r2SCAN+rVV10 gives Ge2SeS [Pmc21] an E_form of -0.24 eV/atom.

r2SCAN gives the Hf3Se (010) surface [Cmcm] a work function of 3.88 eV.

r2SCAN+U gives perovskite FeTiO3 [Pnma] a modulus of rigidity (G) of 96 GPa and a tensile modulus of 252 GPa.

G0W0 from r2SCAN gives Ti8O13 [R-3] a calculated lowest direct energy gap at the G0W0 level including spin–orbit interaction of 0.57 eV and a calculated E_g,dir − E_g (G0W0+SOC) of 0.08 eV.

r2SCAN+DMFT at 600 K with a fixed double counting predicts that Co3Ga2Sn2 [Immm] (double counting: fixed, bands: r2scan, kelvin: 600) has a magnetic-ion contribution to the states at the poorer edge of the DMFT gap (0 if there is no gap or a wide band sets it) of 0.00 %.

r2SCAN+U+rVV10 gives the MnTaOF5·4H2O (010) surface [P21] a specific surface energy of 0.19 J/m^2.

r2SCAN predicts that CaSrGe [F-43m] has a volume of 34.0 A^3/atom. Experimentally, CaSrGe (Pnma) has a volume of 30.77 Å³/atom (diffraction).

optB86b-vdW gives CuSbSe [Pnma] a volume of 25.0 A^3/atom.

r2SCAN+rVV10 predicts that InAsTe3 [R3m] has a calculated electronic band gap of 0.21 eV.

r2SCAN+rVV10 gives Pd2BiTe3 [P-3m1] a modulus of rigidity (G) of 23 GPa and a tensile modulus of 62 GPa.

r2SCAN+DMFT at 600 K with a fixed double counting, paramagnetic gives NiCuCa2N2 [Pmmm] (double counting: fixed, bands: r2scan, kelvin: 600) a DMFT-calculated electronic gap of the paramagnet of 0.0 eV, a maximum single-axis long-lived local moment of the paramagnetic phase from DMFT of 0.19 Bohr magnetons and a largest DMFT instantaneous on-site magnetic moment (z component) of 1.057 Bohr magnetons.

r2SCAN predicts that SnCdAg2Te3S [P1] has a volume of 31.4 A^3/atom.

PBEsol predicts that the Al3NiZr2 (02-21) surface [R-3m] (nonmagnetic calculation) has a work function of 4.02 eV.

derived from the RPA on a second structure type (on r2SCAN's orbitals) gives PdCoP [P4/nmm] an abs(ΔE_RPA) relative to the half-Heusler phase of 255 meV per atom.

r2SCAN gives rock-salt ZnS a crystallographic density D_x of 4.99 g/cm³ and a cohesive energy per atom of 2.88 eV/atom. When ZnS (phase not stated) is measured, the density is 4.09 g/cm³ (Irtran 2). When ZnS (zinc blende, F-43m) is measured, the cohesive energy is 609 kJ/mol, or 3.16 eV per atom.

r2SCAN predicts that Ti4GeSb2 [I4/mcm] has a crystallographic density D_x of 6.33 g/cm³, a formation energy with respect to competing phases of 39 meV per atom, a cohesive energy per atom of 4.57 eV/atom and a D(E_F) of 0.77 per eV per atom.

r2SCAN gives Ru2Bi5O12 [C2/m] a crystallographic density D_x of 8.73 g/cm³ and a cohesive energy per atom of 4.29 eV/atom.

r2SCAN gives the Sn2IrCa (170) surface [Cmcm] a work function of 3.46 eV.

r2SCAN predicts that Mg2AsN3 [Cmc21] has an E_form of -0.66 eV/atom.

r2SCAN predicts that Fe2BaP2 [I4/mmm] has a modulus of rigidity (G) of 46 GPa and a tensile modulus of 111 GPa.

HSE06 gives (C4H4N2)(C2I2) [P-1] a calculated minimum vertical gap between the valence and conduction bands of 3.51 eV.

r2SCAN predicts that CoFeTiSi [F-43m] has a maximum local magnetic moment of 1.18 Bohr magnetons, a μ_0M_s of 0.00 T, an absolute spin polarisation at the Fermi level of 0.00 % and a min(E_non-FM) − E_FM of -32 meV per magnetic atom. Experiment gives CoFeTiSi (F-43m) a saturation moment per atom of 0.3108 μB (magnetometry).

r2SCAN+rVV10 predicts that ScSb5O9 [Cm] has a volume of 15.3 A^3/atom.

r2SCAN predicts that the KIO4 (001) surface [I41/a] has a VBM depth below vacuum of 8.22 eV.